crystal & space group & functional & result & experimental value \\
\hline
Ba$_3$Fe$_2$TiO$_9$ & P6$_3$mc & r2SCAN+U & largest local spin moment inside an integration sphere 3.93 Bohr magnetons; splitting between spin-up and spin-down bands averaged over the top 1 eV of filled states 0.012 eV; average spin splitting within 1 eV above the conduction band minimum 0.002 eV; stabilization energy of the best altermagnetic state over the best competing magnetic state 0.9 meV per magnetic atom & - \\
V$_4$CrFe & P4/mmm & DFT-r2SCAN & volume dependence of the magnetic moment, ∂ln m/∂ln V 8.16; bulk modulus 138 GPa & - \\
carbonyl sulfide & R3m & r2SCAN+rVV10 & minimum C–O interatomic distance 1.16 Å; minimum C–S interatomic distance 1.56 Å & - \\
Li$_2$ThP$_2$ & P-3m1 & r2SCAN shifted to the HSE06 gap & long-wavelength limit of the optical refractive index n$_∞$ 3.06; ε$_∞$ 9.37; real part of the complex refractive index at 589 nm 4.18; zero-frequency electronic birefringence Δn(0) 0.331; Δn(589 nm) 0.502; optical absorption edge at 1 μm⁻¹ (direct transitions only) 1.97 eV & - \\
LaAgO$_2$ & R-3m & DFT-r2SCAN & Ag 4d electron count per atom (filled states) 9.7; mean energy of the filled silver 4d states measured from the valence band edge -2.36 eV; La 5d electron count per atom (filled states) 1.2; mean energy of the filled lanthanum 5d states measured from the valence band edge -2.13 eV; La 4f electron count per atom (filled states) 0.2; mean energy of the filled lanthanum 4f states measured from the valence band edge -1.07 eV & - \\
Ca$_2$Au$_9$Zn$_3$ & C222 & DFT-r2SCAN & volume-specific absorption cross-section σ$_{abs}$/V of a small sphere in H₂O (400–700 nm) 23 μm²/μm³; volume-specific absorption cross-section σ$_{abs}$/V of a small sphere in H₂O (700–1350 nm) 4.1 μm²/μm³ & - \\
Sc$_4$OsCu$_2$Ga & R-3m & DFT-r2SCAN & bandgap calculated with spin–orbit coupling (SOC) 0.00 eV & - \\
La$_5$Ga$_3$ & P4/ncc & DFT-r2SCAN & volume 30.1 A^3/atom & volume 30.02 Å³/atom (diffraction) \\